DFT results

We ran LDA on Al₅PAs₄ in I4̄ and found that its mean atomic volume is 22.0 Å³ per atom. When hcp Tm in P6₃/mmc (-3% biaxial strain in the (0001) plane) is calculated with LDA, the mean atomic volume is 26.7 Å³ per atom. In experiments on unstrained Tm (P63/mmc), the volume is 30.10 Å³/atom (diffraction). When cubic BaZrO3 in Pm-3m (+2.4% uniaxial strain along [111]) is calculated with LDA (remark: without LO-TO splitting), the highest phonon wavenumber at q = 0 (without LO–TO splitting) is 520 cm-1. Experimentally, unstrained BaZrO3 (cubic perovskite, Pm-3m) has a highest zone-centre phonon of 516 cm⁻¹ (single crystal, infrared reflectivity with Kramers-Kronig analysis). When Ru3SnC in Pm-3m (on the lattice of Mn3SnC) is calculated with PBEsol, the nearest-neighbor distance averaged over all atoms is 2.084 Å and the mean Ru-site bond distance (CN = 2) is 1.925 Å. When MnFePd3Ni3 in P-4m2 (-0.8% biaxial strain in the (100) plane) is calculated with PET-OMat-S (machine-learned potential), the strain energy is 0.958 meV per atom and the average of the two in-plane principal stresses (tension taken as positive) is -1.508 GPa. We ran PBEsol on CoPdPt₂Ge₂Si₂ in I4mm (+1.5% biaxial strain in the (001) plane) and found that its ε⊥ (normal to the (001) plane) is -1.070 %. When rock-salt VC in Fm3̄m (at 5 GPa) is calculated with PBEsol, the density of states N(E) averaged over approximately EF ± 0.2 eV is 0.529 states/eV per atom and the Fermi-surface average of vF is 4.897 10⁵ m/s. We ran WC on CsPbBr2Cl in P4/mmm and found that its directionally averaged hole effective mass (harmonic mean) is 0.150 m_e. We ran PBE+D3(BJ) on kesterite MgCu₂SnS₄ (+1.5% uniaxial strain along [001], other dimensions held) and found that its computed smallest direct gap is 0.498 eV. In experiments on MgCu2SnS4 (I-4), the band gap is 1.55 eV (film, optical absorption). When SnGeSe2 in Cmc21 is calculated with rev-vdW-DF2, the mass density is 5.644 g/cm^3, the nearest-neighbor distance averaged over all atoms is 2.703 Å, the lattice parameter a is 5.861 Å, the b is 5.898 Å, the unit-cell parameter c is 11.89 Å and the mean radius of the first coordination shell around the selenium site is 2.725 Å. When PbSnTe₂ in R3̄m is calculated with PET-OMat-S (machine-learned potential), the mean atomic volume is 34.2 Å³ per atom. We ran LDA on TiCo in Pm-3m (remark: doubtful) and found that its net magnetization is 0.00 μB/atom.